DFT results

We ran MACE-MPA-0 (machine-learned potential) on Ru4CoNiAl6 (Cmmm) (-1% biaxial strain in the (001) plane) and found that its volume is 12.9 A^3/atom. When SnGe2N4 (P21/m) (-1.5% biaxial strain in the (100) plane, other dimensions held) is calculated with PBE0@PBE, the calculated band-gap energy is 3.50 eV. We ran DFT (PBEsol) on Ge3Ru6Si3Zr (P-6m2, No. 187) and found that its electronic density of states near the Fermi level (within about 0.4 eV) is 0.895 states/eV per atom. We ran PET-OMat-S+D3(BJ) (machine-learned potential) on In3Sb3SeTe8 (Cm) and found that its volume is 30.0 A^3/atom. We ran DFT (PBEsol) on a freestanding sheet of ordered Hf0.5Zr0.5SeTe and found that its vacuum work function is 4.95 eV. When HfNb2TaSi4 (Pmm2) is calculated with DFT (PBEsol) (remark: doubtful: it includes the strain energy of another functional's geometry), the formation enthalpy is -0.40 eV per atom. We ran DFT (r2SCAN) on Ba2Cr3LuO8 (P4/mmm, No. 123) and found that its net magnetization is 0.00 μ_B/atom. We ran HSE06@PBE on a sheet of CdSeMoO6 (+1.5% biaxial strain in its plane) and found that its CBM depth below vacuum is 4.64 eV. We ran DFT (PBE) on O4ScTa (P2_1, No. 4) ((100) in-plane biaxial strain of +4.5%) and found that its electron effective mass m* is 1.47 m_0. When ordered RbBr0.5I0.5 (P4/mmm, No. 123) is calculated with DFT (PBE), the formation enthalpy is -1.73 eV per atom. We ran rSCAN on zinc-blende AlP (F-43m) (remark: without LO-TO splitting) and found that its highest phonon wavenumber at q = 0 (without LO–TO splitting) is 440 cm-1. In the lab, it shows a zone-centre TO phonon of 439.4 cm⁻¹ (zincblende, single crystal). When AsI3 (R-3, No. 148) is calculated with r2SCAN+D3(BJ), the volume is 38.6 A^3/atom. Experimentally, it has a volume of 40.19 Å³/atom (diffraction). We ran r2SCAN+rVV10 on CGe2Sn3 (I-4m2, No. 119) ((001) biaxial strain, ε∥ = +2.25%, ε⊥ = 0) and found that its calculated band-gap energy is 0.00 eV. We ran DFT (PBEsol) on SnHf3C2Ge2 (Pmm2) and found that its ρ_calc is 8.321 g/cm^3, its average distance from each atom to its closest neighbor is 2.268 Å, its a is 3.450 Å, its length of lattice vector b is 3.890 Å, its c is 12.24 Å and its average of the 2 shortest interatomic distances from the Hf site is 2.134 Å. When O6Pb2SnTi (P4/mmm, No. 123) is calculated with hybrid DFT (HSE06), the calculated band-gap energy is 3.06 eV. We ran PBE+D4 on As2GaIn2N (I-4m2, No. 119) (remark: without LO-TO splitting) and found that its highest phonon wavenumber at q = 0 (without LO–TO splitting) is 408 cm-1.